Calculated properties

With DFT-r2SCAN, we obtain for AmLaLiSbO₆ (P1̄, no. 2) a net magnetic moment μ of 0.60 μB/atom.

With DFT-r2SCAN, we obtain for Ce₄Si₃S₁₂ (R3c, no. 161) a net magnetic moment μ of 0.21 μB/atom.

With r2SCAN+U, we obtain for FeTaO4 (Pbcn) a net magnetic moment μ of 0.00 μB/atom.

Calculations on Sn₂Pt₉Mo (P4/mmm, no. 123) with DFT-r2SCAN yield a net magnetic moment μ of 0.13 μB/atom.

With DFT-r2SCAN, we obtain for Sn₂IrLa₆ (P6̄2m, no. 189) a net magnetic moment μ of 0.00 μB/atom.

Calculations on AuSiF₆ (P1̄, no. 2) with DFT-r2SCAN yield a net magnetic moment μ of 0.00 μB/atom.

With r2SCAN+rVV10, we obtain for EuNaFr₂Cl₆ (Fm3̄m, no. 225) a net magnetic moment μ of 0.60 μB/atom.

Calculations on Sc4ZrCu5 (P4/mmm) with DFT-r2SCAN yield a net magnetic moment μ of 0.00 μB/atom.

With r2SCAN+U, we obtain for ludwigite Ni₂MnO₅B a net magnetic moment μ of 0.00 μB/atom.

Calculations on Fe3Co (Cmcm) with DFT-r2SCAN yield a net magnetic moment μ of 2.44 μB/atom. In the lab, Fe0.75Co0.25 (alloy, Im-3m) shows a saturation moment per atom of 2.45 μB (magnetization).

Calculations on Mg2InWO6 (P1) with r2SCAN+U yield a net magnetic moment μ of 0.10 μB/atom.

With DFT-r2SCAN, we obtain for V4GaSn (P4/mmm) a net magnetic moment μ of 0.00 μB/atom.